Computed values

HSE06@PBE predicts that SnAsSe3 (R-3) has a computed band gap Eg of 0.57 eV.
hybrid DFT (HSE06) predicts that SnW3S4Se4 (No. 187) has a computed band gap Eg of 0.00 eV.
DFT-LDA gives the zinc-blende SnC(110) surface (No. 216) (8.9 Å slab, dangling bonds saturated with H) a computed band gap Eg of 1.75 eV.
hybrid DFT (HSE06) gives ordered K0.5Na0.5H (No. 123) a computed band gap Eg of 3.47 eV.
DFT (PBE) gives a 2D slab of Hf3SeS5 (No. 157) (2L) a computed band gap Eg of 1.11 eV. As measured, bulk Hf3SeS5 (alloy, P-3m1) has a band gap of 1.73 eV (300 K, optical absorption edge).
r2SCAN+D4 predicts that a 2D slab of InSb3Se2Te4 (No. 6) (1-layer) has a computed band gap Eg of 0.45 eV.
BLYP predicts that ordered CdTe0.25Se0.75 (No. 215) has a computed band gap Eg of 0.33 eV.
DFT-LDA gives ordered LiBr0.25Cl0.75 (No. 221) a computed band gap Eg of 6.08 eV.